First-principles data

According to PBE, Nb₂S₅ (100) (C2, no. 5) (11.7 Å slab) has a γ_surf of 0.13 J/m². According to LDA, diamond cubic Si (Fd-3m) has a theoretical maximum gap around the Fermi energy of 0.504 eV and a theoretical HOMO-LUMO gap of 0.504 eV. As measured, it has a band gap of 1.12 eV (diamond structure). According to PBEsol, Al₃Ga₂InP₆ (P1, no. 1) has a direction-averaged hole mass m_h (harmonic mean) of 0.266 m_0. According to r2SCAN, Mo₂Nb (010) (Fmmm, no. 69) (4.5 Å slab) has an electron work function of 4.49 eV. At the LDA level, GaInSe₃ (R3m, no. 160) (remark: doubtful: the gap is so narrow that the bands may be crossed or inverted) shows a theoretical E_g of 0.14 eV. According to WC, theta-aluminum oxide (100) (5.8 Å slab) has an ionisation energy of 7.14 eV. According to LDA, ordered TlInI₀.₇₅Cl₀.₂₅Br (I4mm, no. 107) has a direction-averaged hole mass m_h (harmonic mean) of 0.234 m_0. According to PBE, InAgRb₂Cl₆ double perovskite (remark: doubtful: it includes the strain energy of another functional's geometry) has an E_form of -1.38 eV per atom. At the PBE level, ScGeSbTeSe₃ (Pm, no. 6) (remark: doubtful: it includes the strain energy of another functional's geometry) shows an excess enthalpy over a mechanical mixture of R3m ScGeSbTe₄ and R3m ScGeSbSe₄ of -21.15 meV atom⁻¹. At the MACE-MPA-0 (machine-learned potential) level, β-molybdenum monoboride (Cmcm, no. 63) shows a volume of 10.4 Å^3/atom. Experimentally, MoB (I41/amd) has a volume of 10.23 Å³/atom (diffraction). At the MS2 level, ruthenium(IV) oxide (RuO₂) (I4₁/amd, no. 141) shows an electronic density of states near the Fermi level (within about 0.4 eV) of 0.598 states/eV per atom. According to PBE+D3(BJ), Al₃AsSb₂ (010) (Imm2, no. 44) (19.1 Å slab) has an electron affinity of 4.22 eV. According to LDA, ordered Hf₀.₅Ti₀.₅C (R3̄m, no. 166) has a volume of 10.9 Å^3/atom. At the PBE level, HfTi2NbO8 (C222) (remark: doubtful) shows an electronic density of states near the Fermi level (within about 0.4 eV) of 0.350 states/eV per atom and a spin polarization near the Fermi level of 46.38 %. At the RPBE level, half-Heusler MnIrSb (F4̄3m, no. 216) shows an electronic density of states near the Fermi level (within about 0.4 eV) of 0.461 states/eV per atom, a spin polarization near the Fermi level of 43.25 % and a max. atomic spin moment m_s of 3.278 Bohr magnetons. At the PET-OMAD-S (machine-learned potential) level, the point defect V_C× in Si₇C (P4̄m2, no. 115) (supercell of 32 atoms, under carbon-rich conditions) shows a defect formation enthalpy ΔH_f of 0.70 eV. At the r2SCAN level, anti-CdCl2-type caesium oxide (112̄0) (R3̄m, no. 166) (4.1 Å slab) shows an ionisation energy of 1.95 eV. At the PBE level, NiFeSi₂ (P2₁, no. 4) (remark: doubtful) shows a G_VRH of 111.1 GPa, an isotropic Young's modulus in the Voigt–Reuss–Hill (VRH) scheme of 282.9 GPa, a Poisson's ratio ν_H in the Hill approximation of 0.273, a longitudinal sound velocity v_l (polycrystalline) of 7.471 km s⁻¹, a S-wave velocity of the polycrystalline material of 4.174 km s⁻¹ and a Debye temperature (elastic) of 619.9 K. According to LAK, CdPbSeTe (R3m, no. 160) has a theoretical E_g (direct) of 1.464 eV. At the PBE level, SnAg₃ (100) (Pmmn, no. 59) (4.7 Å slab) (remark: doubtful: it includes the strain energy of another functional's geometry) shows a γ_surf of 0.46 J/m². According to HSE06, the point defect Vac_V× in a sheet of V₂ZrO₆H₂ (33-atom supercell) (remark: doubtful) has a theoretical maximum gap around the Fermi energy of 2.414 eV. According to PW91, ordered LiTa₀.₅Nb₀.₅O₃ (C2, no. 5) has a theoretical E_g of 3.81 eV. At the MACE-MPA-0 (machine-learned potential) level, AgGdS₂ (R3m, no. 160) shows a lowest zone-center optical phonon frequency (negative if imaginary) of 32.70 cm⁻¹. At the HSE06@PBE level, LiCl (R-3m) (under +1% of biaxial strain in the (111) plane) shows a theoretical maximum gap around the Fermi energy of 7.718 eV and a theoretical HOMO-LUMO gap of 7.718 eV. When unstrained LiCl (Fm-3m) is measured, the band gap is 9.4 eV. At the PBEsol level, the point defect Ti_Nb× in NbTiHf₂N₄ (Pmmm, no. 47) (32-atom supercell) shows a mean outward NN displacement Δr around the defect of -0.050 Å and a largest displacement magnitude among host-lattice atoms of 0.059 Å. At the MACE-MPA-0 (machine-learned potential) level, a neutral V vacancy in VTa2NbC4 (Pmm2) (32-atom cell, from the pure elements) shows a defect formation enthalpy ΔH_f of 3.97 eV. At the PBEsol level, the point defect Sn_Nb in ordered Ta₀.₂₅Nb₀.₇₅N (P6̄m2, no. 187) (on 1 of 9 sublattice sites) shows a unit-cell parameter a of 5.883 Å, a cell length c of 2.894 Å, an avg. dopant–NN distance (6 neighbors) of 2.381 Å and a volume change per atom of 1.901 %. According to PET-OMAD-S (machine-learned potential), AlGaSb2 (P-4m2) has a Debye temperature (elastic) of 257.1 K. According to PBE, β-germanium telluride has a unit-cell parameter a of 6.007 Å, a mass per unit volume of 6.136 g/cm^3, a mean nearest-neighbor separation of 3.004 Å and an average distance from Te to its 6 nearest neighbors of 3.004 Å. Experimentally, it has a = 6.01 Å (rocksalt) and a density of 6.19 g/cm³ (β, cubic). At the PET-OMat-S (machine-learned potential) level, the point defect Sb_Te (next to 2 Be and 2 Hg) in Zn₂HgBeTe₄ (Pmm2, no. 25) (on 1 of 16 sublattice sites) shows a substitutional energy of 0.85 eV. At the PBEsol level, Ti2SSe2Te (P3m1) shows an electronic density of states near the Fermi level (within about 0.4 eV) of 0.628 states/eV per atom. At the PBEsol level, substitutional vanadium on the cadmium site in cadmium telluride (CdTe) (on 1 of 16 sublattice sites) shows a unit-cell parameter a of 6.485 Å, an avg. dopant–NN distance (4 neighbors) of 2.666 Å and a volume change per atom of -0.513 %.